LDA predicts that SnGe₄Se₄Te (R3m) has a cell volume per atom of 23 Å³ per atom. LDA predicts that SiO2 (C2221) has a theoretical energy band gap of 5.5 eV. In experiments on SiO2 (phase not stated), the band gap is 9.0 eV (indirect). r2SCAN predicts that ordered In₀.₂₅Al₀.₇₅Sb (I4̄2m) (biaxially strained by +1% in the (100) plane) (remark: without LO-TO splitting) has a maximum zone-center phonon frequency (no LO-TO splitting) of 324 cm^-1. PBEsol predicts that CsRbGeBr3Cl (I4mm) has a bulk modulus of 18 GPa. HSE06 predicts that CaPd5Si (P4/mmm) has a theoretical energy band gap of 0.0 eV. PET-OMat-S (machine-learned potential) gives BiCd₄ (P3̄m1) (in the In₄Bi lattice) (remark: without LO-TO splitting) a maximum zone-center phonon frequency (no LO-TO splitting) of 74 cm^-1. PBEsol predicts that ordered NbAs₀.₁₂₅P₀.₈₇₅ (Cmm2) (biaxially strained by +0.8% in the (010) plane) has a density of states within about 0.4 eV of the Fermi energy of 0.264 states/eV per atom, a total energy per atom referenced to zero strain of 2.046 meV/atom and a mean in-plane stress (negative in compression) of 2.504 GPa. rev-vdW-DF2 predicts that Te₂As₂S (R3̄m) has a me* of 0.08 mₑ. r²SCAN+rVV10 gives SiGe3 (R3m) (+3% biaxial strain in the (0001) plane, other dimensions held) a theoretical energy band gap of 0.2 eV. r2SCAN predicts that HgKCsTe (F4̄3m) has a hole effective mass (harmonic mean over directions) of 0.904 mₑ. LDA predicts that Cu₂AgI₄ (I4̄) (remark: doubtful: it includes the strain energy of another functional's geometry) has a formation energy from the elements of -0.4 eV per atom. PBEsol predicts that SnGe5C2 (Cmm2) (at 4 GPa) has a theoretical energy band gap of 0.0 eV. HSE06 gives Ca3Zn2Ga (P4/mmm) (-1% biaxial strain in the (100) plane) (remark: without LO-TO splitting) a maximum zone-center phonon frequency (no LO-TO splitting) of 187 cm^-1. PBEsol gives HgSnS₂ (P3m1) a C11 of 78.72 GPa, a C12 of 23.16 GPa, a C13 of 4.44 GPa, a C33 of 14.20 GPa and a C44 of -3.04 GPa. HSE06 predicts that GaAl3P3Sb (P3m1) has a formation energy from the elements of -0.5 eV per atom. PET-OMAD-S (machine-learned potential) predicts that Ag₂LaSrP₂ (P3̄m1) has a G_VRH of 40.59 GPa, a Young's modulus (Voigt–Reuss–Hill average) of 101.6 GPa, a C11 of 148.2 GPa, a C12 of 53.52 GPa, a C13 of 39.02 GPa and a C33 of 83.15 GPa. HSE06 gives Cd₄MgS₂Te₃ (R3m) a cell volume per atom of 31 Å³ per atom. LDA predicts that ordered Cd₀.₂₅Zn₀.₇₅Te (P4̄m2) (biaxially strained by -1.6% in the (001) plane) has a cell volume per atom of 29 Å³ per atom. MS0 gives ZnGe (P1̄) (in the AlGe lattice) a density of states within about 0.2 eV of the Fermi energy of 0.486 states/eV per atom and an average band velocity magnitude at EF of 7.180 10⁵ m/s. PET-MAD-S 1.6 (machine-learned potential) gives K2Li2SSe (P4mm) (remark: without LO-TO splitting) a maximum zone-center phonon frequency (no LO-TO splitting) of 380 cm^-1. PBEsol predicts that SnBa₂S₄ (Ama2) has a bulk modulus of 31 GPa. r2SCAN gives Pt5Au (P4/mmm) (-1.2% biaxial strain in the (001) plane) a lowest zone-center optical phonon frequency (negative if imaginary) of 38.35 cm^-1. rVV10 predicts that tetradymite-type Bi2Te2Se (R-3m) (+3.6% shear strain between [11-20] and [1-100]) (remark: without LO-TO splitting) has a maximum zone-center phonon frequency (no LO-TO splitting) of 142 cm^-1. When Bi2Te2Se (R-3m) is measured, the highest zone-centre phonon is 155 cm⁻¹ (at 10 K, by Raman scattering, on a single crystal). HSE06 predicts that ReCaF₆ (R3̄m) (in the SrReF₆ lattice) has a lowest zone-center optical phonon frequency (negative if imaginary) of 84.92 cm^-1.